{"compound": "cubic GaNi₂Mg₃", "space_group": "Fd3̄m", "system": "neutral Mg_{Ni} defect, supercell of 24 atoms", "method": "HSE", "density of states within about 0.4 eV of the Fermi level [states/eV per atom]": 0.325}
{"compound": "hexagonal Al₃ZnSc₂(101̄0) surface", "space_group": "P6₃/mmc", "system": "slab thickness = 9.2 Å", "method": "MACE-MPA-0 (machine-learned potential)", "surface energy [J/m2]": 1.39}
{"compound": "hexagonal nickel(II) chloride", "space_group": "P6₃mc", "system": "two-dimensional crystal, 1 ML", "method": "rVV10", "computed band gap [eV]": 1.21, "experiment": "bulk NiCl2 (R-3m): band gap 4.7 eV (single crystal, 100 K, photoconductivity)"}
{"compound": "hcp nickel", "system": "Au_{Ni} defect, on 1 of 36 sublattice sites", "method": "r²SCAN", "density of states within about 0.4 eV of the Fermi level [states/eV per atom]": 1.369, "spin polarisation near the Fermi level [%]": -77.39, "largest spin moment on one atom [μB]": 0.757}
{"compound": "triclinic CuK₆Si₂O₈", "space_group": "P1̄", "system": "F_{O} defect (site 4 of 4), on 1 of 16 sublattice sites", "method": "r2SCAN+D4", "remark": "doubtful: it includes the strain energy of another functional's geometry", "substitution energy [eV]": -0.54}
{"compound": "tetragonal PtRuCaSi₂", "space_group": "I4̄m2", "system": "neutral Ca_{Pt} defect, 25-atom supercell, referenced to the pure elements", "method": "HSE", "remark": "doubtful: it includes the strain energy of another functional's geometry", "formation energy [eV]": 5.43}
{"compound": "rhombohedral Cu₃AgCo₃(112̄0) surface", "space_group": "R3m", "system": "slab thickness = 3.8 Å", "method": "EAM (force field)", "surface energy [J/m2]": 1.76}
{"compound": "hexagonal AlTi₃Zr₂", "space_group": "P6̄2c", "system": "neutral Tiᵢ defect, 36-atom supercell, referenced to the pure elements", "method": "PET-OMat-S (machine-learned potential)", "formation energy [eV]": 2.58}
{"compound": "rhombohedral Al₄PtCo₂Ru", "space_group": "R3̄m", "system": "neutral Al_{Pt} defect, supercell of 32 atoms", "method": "GGA-PBEsol", "density of states within about 0.4 eV of the Fermi level [states/eV per atom]": 0.423}
{"compound": "Cs2TlMnCl6", "system": "(110) film, about 8 Å thick (on the ordered crystal's own axes), with I for the outermost Cl", "method": "HSEsol", "magnetic moment [μB/atom]": 0.40}
{"compound": "RuWO5", "space_group": "Pmma", "system": "(100) surface, 9.6 Å film", "method": "r²SCAN", "surface energy [J/m2]": 1.00}
{"compound": "SnCSi6", "space_group": "I212121", "method": "PET-MAD-S 1.6 (machine-learned potential)", "elastic Debye temperature [K]": 529.2}
{"compound": "monoclinic NbCa₂N₃", "space_group": "C2/c", "method": "HSE", "remark": "doubtful: it includes the strain energy of another functional's geometry", "formation energy [eV/atom]": -1.27}
{"compound": "tetragonal Cd₂SeTe", "space_group": "I4̄2d", "system": "Bi_{Te} defect, on 1 of 8 sublattice sites", "method": "DD-RSH-CAM", "remark": "doubtful", "computed widest gap near the Fermi level [eV]": 0.495, "net spin moment of the cell [μB]": 1}
{"compound": "orthorhombic Al₄Zn₃La₂Mg", "space_group": "C222", "system": "Ga_{Al} defect (site 1 of 3), on 1 of 12 sublattice sites", "method": "GGA-PBEsol", "density of states within about 0.4 eV of the Fermi level [states/eV per atom]": 0.339}
{"compound": "orthorhombic Au₅Pt₅Ba₂", "space_group": "Pmmm", "system": "Sr_{Ba} defect (next to 6 Au and 12 Pt), on 1 of 4 sublattice sites", "method": "r2SCAN+SOC", "density of states within about 0.4 eV of the Fermi level [states/eV per atom]": 0.460}
{"compound": "Hf2Nb3TiC6", "space_group": "C2/m", "system": "(100) surface, 9.5 Å film", "method": "vdW-DF-C09", "remark": "doubtful: it includes the strain energy of another functional's geometry", "surface energy [J/m2]": 4.00}
{"compound": "Pt3In2", "space_group": "P63/mmc", "system": "Ge substituting for Pt, 1 in 24", "method": "optB88-vdW", "remark": "doubtful: it includes the strain energy of another functional's geometry", "substitution energy [eV]": 1.30}
{"compound": "trigonal In₂TeSe", "space_group": "P3m1", "system": "neutral Vac_{In} defect (site 3 of 4), 32-atom supercell, referenced to the pure elements", "method": "r2SCAN+D3(BJ)", "formation energy [eV]": 2.34}
{"compound": "Ga2Al4AsSb5", "space_group": "Pmm2", "system": "Ge substituting for Ga, 1 in 8", "method": "HSE", "computed widest gap near the Fermi level [eV]": 0.746, "computed gap between filled and empty levels [eV]": 0.000}
{"compound": "Ti5MoMn6", "space_group": "Immm", "system": "(001) surface, 12.5 Å film", "method": "GGA-PBEsol", "magnetic moment [μB/atom]": 0.30}
{"compound": "tetragonal SnIn₂Ag₂(101) surface", "space_group": "P4/mbm", "system": "slab thickness = 6.1 Å", "method": "r2SCAN+SOC", "remark": "doubtful: it includes the strain energy of another functional's geometry", "surface energy [J/m2]": 0.39}
{"compound": "TaSi3C4", "space_group": "P3m1", "system": "Mo substituting for Si (site 2 of 3), 1 in 12", "method": "GGA-PBEsol", "density of states within about 0.4 eV of the Fermi level [states/eV per atom]": 0.327}
{"compound": "monoclinic Ti₃ZrHf₂N₆", "space_group": "Cm", "method": "optPBE-vdW", "density of states within about 0.4 eV of the Fermi level [states/eV per atom]": 0.388}